DFT results

According to vdW-DF-cx, Pb₆STe₅(101̄0) (space group P3̄m1) (11.7 Å thin film) (remark: doubtful: it includes the strain energy of another functional's geometry) has a specific surface energy of 0.55 J m⁻².
At the LAK level, Sr3SiO (space group Pnma) (remark: doubtful: it includes the strain energy of another functional's geometry) shows an E_form of -1.45 eV atom⁻¹.
At the PET-MAD-S 1.6 (machine-learned potential) level, magnesium substituting for copper in stannite-type Cu₂ZnGeTe₄ (1-in-8 replacement) shows a ΔE_sub of -1.28 eV.
According to DFT-HSE06, PbHfO₃ (space group Ima2) has an atomic volume of 15.0 Å3/atom. Experimentally, PbHfO3 (Pbam) has a volume of 14.10 Å³/atom (100 K, diffraction).
At the DFT-r2SCAN level, a neutral missing aluminum atom (site 1 of 2) in In₃GaAl₂As₆ (space group Cm) (relative to the pure elements, supercell of 36 atoms) shows an energy of formation of 4.40 eV.
According to r2SCAN+rVV10, Ni₅Cu₆ (space group C2/m) (remark: doubtful: it includes the strain energy of another functional's geometry) has an E_form of 0.05 eV atom⁻¹.
According to HISS, Zr₆PdTe₂(101̄0) (space group P6̄2m) (6.7 Å thin film) (remark: doubtful: it includes the strain energy of another functional's geometry) has a specific surface energy of 1.51 J m⁻².
According to TM, TaFeGe (space group Pnma) has a density of states N(E) averaged over approximately EF ± 0.4 eV of 0.720 states/eV per atom.